First-principles data

At the optPBE-vdW level, Pb₂ScBiO₆ in R3̄ (+1.5% uniaxial strain along [0001]) shows a CBM effective mass of 0.55 mₑ.
According to DFT (r2SCAN), Zn₃Ga₂Se₆ in R3 has a heat of formation of -0.77 eV atom⁻¹.
According to hybrid DFT (HSE06), Pb₄Sn₂S₃Se₃ in Cm (-1.5% biaxial strain in the (100) plane) has a theoretical electronic band gap of 0.43 eV.
According to MS2, LiNbIrAl in F4̄3m has a heat of formation of -0.64 eV atom⁻¹.
At the DFT (r2SCAN) level, Mg₅CoNi₂O₈ in P4/mmm (remark: not the ground state) shows an elastic stiffness coefficient c44 of 108.0 GPa, a largest atomic spin magnetic moment of 2.636 Bohr magnetons, a ν (Hill average) of 0.238, a longitudinal wave velocity of the polycrystalline aggregate of 8.412 km/s, a transverse acoustic velocity vT in polycrystalline form of 4.934 km/s and a Debye temperature derived from elastic moduli of 774.7 K.
According to HSE06+D3, 1T-HfSe₂ has a V/N of 25.5 Å^3/atom.
According to DFT (r2SCAN), ordered Sn₀.₅Ge₀.₅Pb₂ in P3̄m1 (at 2 GPa) has an average DOS within approximately ±0.4 eV of the Fermi level of 0.234 states/eV per atom.
According to DFT (PBEsol), Ag₂PdSn in P3m1 has a V/N of 17.9 Å^3/atom.
According to BEEF-vdW, CsKMoOF₅ in Imm2 (+2% biaxial strain in the (010) plane) has a magnetic moment per atom of 0.11 μ_B/atom.
According to DFT (r2SCAN), D024 TiPt₃ in P6₃/mmc (+2% biaxial strain in the (0001) plane) has a V/N of 15.5 Å^3/atom. Experimentally, unstrained TiPt3 (P-3m1) has a volume of 14.61 Å³/atom (diffraction).
At the hybrid DFT (HSE06) level, ZnScAlSe₂Te₂ in C2 shows a theoretical direct band gap of 1.960 eV.
According to PBEsol+DMFT, PtZrMoSe₆ in P3m1 has a long-time d-shell moment in the paramagnet (maximum over sites) of 0.502 Bohr magnetons, a max. instantaneous d moment of 1.959 Bohr magnetons and a mass enhancement m*/m of 1.364.